Simulation summary

When the reaction RhO(CH2CHCHCH2)* → Rh(CH2CHCHCH2)* + O* on Rh(111) is calculated with r²SCAN+rVV10//rev-vdW-DF2 (remark: this method puts whole depositions too far uphill; the slab's lower magnetic state isn't used), the reaction energy (each species adsorbed separately) is -0.17 eV.
We ran optB88-vdW//rev-vdW-DF2 on Al(CH₃CH(CH₂)CH₃)(acac)* dissociation into Al(acac)* and CH₃CH(CH₂)CH₃* on Al/Ir-terminated IrAl(110) (acac: acetylacetonate) (remark: the same calculation in rev-vdW-DF2 missed its lab check) and found that its activation barrier from the adsorbed reactant is 1.00 eV.
We ran rev-vdW-DF2 on orthorhombic silicon phosphide and found that its volume is 20.7 Å³/atom. In experiments on it, the volume is 20.64 Å³/atom (293 K, diffraction).
We ran RPBE on diffusion of nickel-site platinum via nickel vacancies in fcc nickel (path: the lowest for long-range travel) and found that its migration barrier is 1.30 eV.
We ran HSE06 on a Ge_Si center in beta-silicon nitride (space group P6₃/m) (charge -1, spin 1/2, about Cs symmetry, nucleus: Si with 4 N at 1.73 to 1.74 Å, 4.51 Å from the atom with the most spin) (remark: this charge is never the stable one; the isotropic part lacks core polarization) and found that its principal ²⁹Si hyperfine value (smallest in size) is -18.2 MHz, its principal ²⁹Si hyperfine value (middle in size) is -18.2 MHz and its principal ²⁹Si hyperfine value (largest in size) is -20.9 MHz.
We ran ωB97X-D3(BJ) on gaseous MnCl(CO)3⁻ (doublet, anion of: tricarbonylchloromanganese) and found that its Hirshfeld charge on the Mn atom is -0.04 e, its Hirshfeld charge on the Cl atom is -0.39 e, its Hirshfeld charge on each carbonyl ligand is -0.19 e, its Hirshfeld spin population on the Mn atom is 0.89, its Hirshfeld spin population on the Cl atom is 0.06 and its lowest Hirshfeld spin population on one carbonyl ligand is -0.03.
When the [12̄10]-tilt symmetric grain boundary on (404̄5) in hcp-Ru is calculated with r²SCAN, the shortest Ru-Ru distance is 2.33 Å.
We ran ωB97M-V//ωB97X-D3(BJ) on the gas-phase EI fragmentation MoClBr₂ + e⁻ → [MoClBr]⁺ + Br + 2e⁻ (remark: not checked against measurements) and found that its thermochemical threshold energy at 0 K is 11.82 eV.
When a substrate-free film with 6 layers of cations cut parallel to (001) from a theta-phase Al₂O₃ crystal (C2/m) (2×1 slab with NH₃ adsorbed on both sides, 2 per 34 Å² on each, indexed to a 11.8 × 2.9 × 5.6 Å cell) is calculated with LDA on r²SCAN+rVV10 geometries (remark: not checked against measurements; sensitive to the arrangement of H), the magnitude of the difference between its faces' vacuum levels is 0.00 eV.
We ran transition-state theory on r²SCAN+rVV10 on the reaction O-[C3H9Si]* + HfCp(OMe)3 → O-Hf(C5H5)(OMe)2* + [C3H9Si]OMe (HfCp(OMe)3 = (cyclopentadienyl)trimethoxohafnium) at a full inhibitor layer of (dimethylamino)trimethylsilane (bound by SiMe3(NMe2) + H* → SiC3H9* + C2H7N; 2.8 per nm²), less one molecule per cell, on amorphous SiO₂ film surface with an areal OH density of 4.1/nm² (in-plane cell area 1.45 nm², pressure of the gas 10 Pa) (remark: not checked against measurements; an unconfirmed saddle; one patch of a glass that a learned potential made; the slab has a lower form; with estimated vibrations) and found that its log10 of the prefactor of the reaction from the adsorbed state in s⁻¹ (250 °C) is 9.3 and its log10 of the rate constant of the reaction from the adsorbed state in s⁻¹ (250 °C) is -6.5.
When the carbon atom adsorbed on the Al/Co termination of CoAl(110) (most favorable site, 1.5 C atoms nm⁻²) is calculated with r²SCAN+rVV10 on rescaled rev-vdW-DF2 geometries (remark: the same calculation in rev-vdW-DF2 missed its lab check on pure metals; the slab may have a lower magnetic state), the adsorption energy (C taken from gaseous CH4 minus 2 H2, negative if exothermic) is 1.76 eV.
When Fᵢ–Ga_Si in diamond cubic silicon (charge 0, atom: Ga with 1 F at 1.99 Å and 3 Si at 2.35 to 2.36 Å, part of the defect) is calculated with PBEsol ΔSCF on r²SCAN geometries (remark: such values missed their lab check, which had only other elements; one k-point can split like atoms by about 0.3 eV), the core-level Ga 2p binding-energy shift (relative to Ga on Si's site at charge -1) is 0.93 eV.
When an O atom (bonded to 3 In and 1 Zn; 2.57 Å from the defect) at interstitial H (charge +1; as a hydroxyl; nearest metals Zn at 2.5 Å, Zn at 2.5 Å, In at 2.7 Å, In at 2.9 Å and Zn at 3.1 Å) in amorphous oxide of In and Zn in the atomic ratio 1:2 is calculated with HSE06 on r²SCAN geometries (remark: such values missed their lab check; a learned potential made the glass; includes a lasting rearrangement of the glass), the quadrupole coupling C_Q of ¹⁷O is 0.95 MHz.
When a Ga atom (bonded to 4 O; 2.82 Å from the defect) at an O vacancy holding one H (charge -1; as H on metal; the missing O was bonded to 1 In, 1 Ga and 2 Zn; nearest metals Ga at 1.7 Å, Zn at 2.0 Å, Zn at 2.4 Å, In at 3.1 Å and Ga at 3.2 Å) in InGaZnO₄ in the amorphous phase is calculated with r²SCAN (remark: such values missed their lab check; a learned potential made the glass; it may ionize in a larger cell; metals trap two of the electrons, and in HSE06 such forms are almost never as stable as charge +1), the quadrupole coupling C_Q of ⁷¹Ga is -16.8 MHz and the field-gradient asymmetry η is 0.56.
When the reaction Ti(CH3CH(CH2)CH3)(CH3)Cl2* → Ti(CH3C(CH2)CH3)(CH3)Cl2* + H* on Al-terminated γ-TiAl(110) is calculated with r²SCAN+rVV10//rev-vdW-DF2 (remark: this method puts whole depositions too far uphill; the slab's lower magnetic state isn't used), the reaction energy (each species adsorbed separately) is 0.18 eV.
We ran binary-encounter-Bethe (BEB) theory on Hartree-Fock orbitals with an ωB97M-V threshold on gaseous CFClI (name: chlorofluoroiodomethyl radical) (remark: not checked against measurements) and found that its total electron-impact ionization cross section at 70 eV is 10.2 Å², its total electron-impact ionization cross section at 100 eV is 9.81 Å², its total electron-impact ionization cross section at 200 eV is 7.73 Å², its total electron-impact ionization cross section at 500 eV is 4.53 Å² and its total electron-impact ionization cross section at 1000 eV is 2.74 Å².
We ran harmonic transition-state theory on rev-vdW-DF2 on SiH₃SiH₂SiH₂(a) → SiH₂SiH₂(a) + SiH₃(a), CoSi(100), Co/Si termination (remark: this method missed its lab check on barriers) and found that its log10 of the backward rate constant in s⁻¹ (300 °C, per site at unit coverages) is 9.7.
When one CH4 molecule in a-SiBCN (8 at.% H, Si₂₈B₂₄N₅₄C₈H₁₀ supercell) (at one cell's bottleneck, in a ring of 3 Si, 4 B, 1 C and 6 N atoms, centred 1.37 Å from the nearest atom of the undisturbed glass, closest contact H to H 1.90 Å) is calculated with r²SCAN on r²SCAN+rVV10 geometries (remark: not checked against measurements; the glass is a bond-switching model; for the intact gas, which may also react with the glass), the barrier to permeation (highest point of the easiest path through the glass, relative to the free gas) is 3.10 eV and the barrier to diffusion (highest point of the easiest path through the glass, relative to the lowest site) is 3.26 eV.
When the aqueous cleavage of the Si-Si bond of Si(OSiH3)3-SiH3 (a cluster model of silicon under its native oxide) by water (+3 explicit H2O, pure H2O, associative, not the lowest path found) is calculated with PBE0-D3(BJ)/SMD//B3LYP-D4 (remark: this method missed its lab check), the Gibbs energy barrier at 25 °C (largest rise from the reactants or any minimum reached first) is 114.3 kJ/mol.
We ran HSE06 on r²SCAN geometries on an O atom (bonded to 3 In and 1 Zn at 2.05 to 2.25 Å) in amorphous oxide of In and Zn in the atomic ratio 2:1 (pristine structure from quench run 2) (remark: such values missed their lab check; a learned potential made the glass) and found that its quadrupole coupling C_Q of ¹⁷O is -1.62 MHz.
We ran RPBE//r²SCAN+rVV10 on the reaction GeH3* → GeH* + H2(g) (elimination from an adsorbed fragment; the group's H leaves with one of its own H atoms) at the two atoms of one dimer (Ge-GeH3 and Ge-H) on otherwise hydrogen-terminated Si(001) 2x1 surface (surface cell area 2.36 nm²) (remark: not checked against measurements) and found that its reaction energy (to the separated products) is 1.26 eV, its reaction energy (to the adsorbed products, before desorption) is 1.21 eV and its desorption energy of the gaseous product is 0.05 eV.
When the gas-phase ion-pair formation e⁻ + BrNO → NO⁺ + Br⁻ + e⁻ is calculated with r²SCAN-D4//ωB97X-D3(BJ) (remark: not checked against measurements), the thermochemical threshold energy at 0 K is 7.78 eV.
When an O atom (bonded to 4 In; 3.92 Å from the defect) at an O vacancy holding one H (charge -1; as H on metal; the missing O was bonded to 3 In and 1 Zn; nearest metals In at 2.0 Å, In at 2.1 Å, Zn at 2.3 Å, In at 2.5 Å and Zn at 3.3 Å) in amorphous In-Ga-Zn oxide (In:Ga:Zn = 2:1:1) is calculated with HSE06 on r²SCAN geometries (remark: such values missed their lab check; a learned potential made the glass; it may ionize in a larger cell; metals trap two of the electrons, and in HSE06 such forms are almost never as stable as charge +1; includes a lasting rearrangement of the glass), the quadrupole coupling C_Q of ¹⁷O is 3.82 MHz.
When a Hᵢ center in alpha-quartz germania (space group P3₁21) (charge 0, spin 1/2, about C1 symmetry, nucleus: Ge with 4 O at 1.73 to 1.75 Å, 3.21 Å from the atom with the most spin) is calculated with DD-PBE0 on HSE06 geometries (remark: this charge is never the stable one), the quadrupole coupling eQVzz/h of ⁷³Ge is 15.2 MHz and the net spin on the atom (in its Voronoi cell) is 0.016 electrons.